DFT results

[PBE0] Ba7SrCaSi12O15C6N20 (space group P1, #1): computed band gap = 5.6 eV
[HSE06] ZnCo3S4 (zinc cobalt sulfide) (space group I-42m, #121): computed band gap = 2.5 eV
[HSE06] GdLuO3 (gadolinium lutetium oxide) (space group Ibca, #73): computed band gap = 5.1 eV
[HSE06] Ca4SbBr5 (space group C2/m, #12): computed band gap = 2.0 eV
[optB86b-vdW] Ba4CuGaN4 (barium copper gallium nitride) (space group Cmmm, #65): computed band gap = 0.0 eV
[G0W0 with spin-orbit coupling] TaHfONSe2 (space group P2_1, #4): computed band gap = 2.2 eV
[r2SCANh] AlZnK2As2Cl (space group I-4m2, #119): computed band gap = 1.8 eV
[HSE06] Ga2BaSiS6 (space group P1, #1): computed band gap = 3.9 eV; vs experiment: Ga2BaSiS6 (trigonal, R3): band gap = 3.75 eV
[HSE06] triclinic magnesium pyroborate: computed band gap = 7.2 eV
[HSE06] BaTeO3 (barium tellurite) (space group R-3, #148): computed band gap = 5.3 eV; vs experiment: BaTeO3 (P21/m): band gap = 3.7 eV (powder, diffuse reflectance)
[HSE06] irarsite (IrAsS) (space group P213): computed band gap = 2.5 eV
[r2SCAN+U] AcVO4 (space group P21/c): computed band gap = 4.1 eV
[HSE06] CuHg2GaS4 (copper mercury gallium sulfide) (space group I-42m, #121): computed band gap = 1.1 eV
[r²SCAN] CrB-type calcium monosilicide (space group Cmcm, #63): computed band gap = 0.0 eV
[HSE06+D3] Mg2As2Te2S3 (space group P-3m1): computed band gap = 1.4 eV
[DD-RSH-CAM with spin-orbit coupling] Bi4As4O11S (space group P-1, #2): computed band gap = 1.7 eV